According to GGA-PBEsol, monoclinic NiAgSe₂S₂ (No. 10) has a formation energy of -0.16 eV/atom.

At the PET-MAD-S 1.6 (machine-learned potential) level, trigonal SnTa₄C₃Ge₂ (No. 156) (remark: doubtful: it relaxed to a cell whose proportions differ from the given one's by over 8%) shows a formation energy of 0.26 eV/atom.

At the PET-OMAD-S (machine-learned potential) level, trigonal Ge₅C₃ (No. 156) shows a formation energy of 0.47 eV/atom.

At the r2SCAN+rVV10 level, InGaSe2 (P63mc) shows a formation energy of -0.64 eV/atom.

At the SevenNet-0 (machine-learned potential) level, trigonal Sc₂Ge₂Se₅ (No. 164) (remark: doubtful: it includes the strain energy of another functional's geometry) shows a formation energy of -0.98 eV/atom.

According to r²SCAN, trigonal RuCoIrSi₆ (No. 156) (remark: doubtful: it includes the strain energy of another functional's geometry) has a formation energy of -0.38 eV/atom.

At the PET-OMat-S+D3(BJ) (machine-learned potential) level, monoclinic ordered In₀.₈Ga₀.₂P₀.₆Sb₀.₄ (No. 8) shows a formation energy of -0.11 eV/atom.

At the MACE-MPA-0 (machine-learned potential) level, orthorhombic MnFePtPd (No. 47) (remark: not the ground state) shows a formation energy of -0.21 eV/atom.

At the rev-vdW-DF2 level, hexagonal WReS₄ (No. 187) shows a formation energy of -0.67 eV/atom.

At the PET-OMAD-S (machine-learned potential) level, tetragonal ordered Cd₀.₅Zn₀.₅Te (No. 115) shows a formation energy of -0.38 eV/atom.

According to GGA-PBE, Na2CuInP2 (P-4m2) has a formation energy of -0.27 eV/atom.

According to GGA-PBE, La2FeScO6 (R-3) (remark: not the ground state) has a formation energy of -2.90 eV/atom.

At the GGA-PBEsol level, ScCoH2 (Pmmm) shows a formation energy of -0.27 eV/atom.

At the MACE-MPA-0 (machine-learned potential) level, an isolated sheet of CdSnI₄ shows a formation energy of -0.72 eV/atom.

In the lab, FePO4 (phase not stated) shows a formation enthalpy of -299.6 kcal/mol (298 K). At the GGA-PBEsol level, FePO4 (P6422) (remark: not the ground state) shows a formation energy of -1.86 eV/atom.

Measurements on KNbO3 (orthorhombic perovskite, Amm2) find a formation enthalpy of -1336 kJ/mol (powder, 298 K, oxide melt solution calorimetry with thermochemical cycle). According to GGA-PBEsol, cubic perovskite KNbO₃ (remark: doubtful: it includes the strain energy of another functional's geometry) has a formation energy of -2.60 eV/atom.

At the rev-vdW-DF2 level, K4BiPO5 (Amm2) shows a formation energy of -1.62 eV/atom.

According to r2SCAN+D3(BJ), orthorhombic In₅GaAsBi₅ (No. 25) (remark: doubtful: it includes the strain energy of another functional's geometry) has a formation energy of 0.01 eV/atom.

At the PET-OMat-S (machine-learned potential) level, orthorhombic Hf₂ZrRuN₄ (No. 47) shows a formation energy of -1.24 eV/atom.

At the rev-vdW-DF2 level, hexagonal TaZrSe₂ (No. 187) shows a formation energy of -0.54 eV/atom.

Measurements on CdTe (F-43m) find a formation enthalpy of -23.5 kcal/mol (298 K). At the MS2 level, zinc-blende CdTe (No. 216) (remark: doubtful: it includes the strain energy of another functional's geometry) shows a formation energy of -0.39 eV/atom.

At the MACE-MPA-0 (machine-learned potential) level, NdAuPb (P63mc) shows a formation energy of -0.66 eV/atom.

According to GGA-PBEsol, cubic NaAg₃Li₄S₄ (No. 215) has a formation energy of -0.87 eV/atom.

At the DFT-LDA level, TaWMoS6 (P3m1) (remark: doubtful: it includes the strain energy of another functional's geometry) shows a formation energy of -1.11 eV/atom.